DFT results

With HSEsol, we obtain for CdZnS$_2$ (No. 115) (under an applied pressure of 4.5 GPa) a computed E$_g$ of 2.6 eV.

With GLLB-SC, we obtain for Pb$_2$SnS$_4$ (No. 40) a computed E$_g$ of 3.1 eV.

With r2SCAN+rVV10, we obtain for W$_3$MoSe$_5$Te$_3$ (No. 156) (-1.5% biaxial (0001) strain at constant perpendicular cell length) a computed E$_g$ of 0.3 eV.

With GW (G0W0 from PBE), we obtain for TiGeO$_4$ (No. 65) a computed E$_g$ of 2.9 eV.

With GGA-PBE, we obtain for AgCu3O2 (Cmce) (+2% uniaxial strain along [100]) a computed E$_g$ of 0.6 eV.

In experiments on CoCl2 (R-3m), the optical gap is 3.35 eV (single crystal, charge-transfer absorption edge). Calculations on CoCl2 (C2/m) with HSE (remark: not the ground state) yield a computed E$_g$ of 3.9 eV.

As measured, LaNbO4 (monoclinic fergusonite, C2/c) has a band gap of 4.35 eV (powder, UV-vis diffuse reflectance). Calculations on LaNbO$_4$ (No. 14) with HSE06@PBE yield a computed E$_g$ of 4.0 eV.

With B3LYP, we obtain for hexagonal perovskite RbNiCl$_3$ (-2.25% biaxial (0001) strain at constant perpendicular cell length) a computed E$_g$ of 4.0 eV.

With GW (G0W0 from PBE), we obtain for ScCu$_2$InO$_4$ (No. 164) a computed E$_g$ of 1.6 eV.

In the lab, unstrained ZnO (zinc blende, F-43m) shows a band gap of 3.27 eV. Calculations on B3 ZnO (biaxial ε$_∥$ = +3%, (111) plane) with GW (G0W0 from PBE) yield a computed E$_g$ of 1.4 eV.

Calculations on La2YAlO6 (P4/mmm) with GGA-PBEsol yield a computed E$_g$ of 1.7 eV.

With rVV10, we obtain for GeInSb3S7 (P3m1) a computed E$_g$ of 0.6 eV.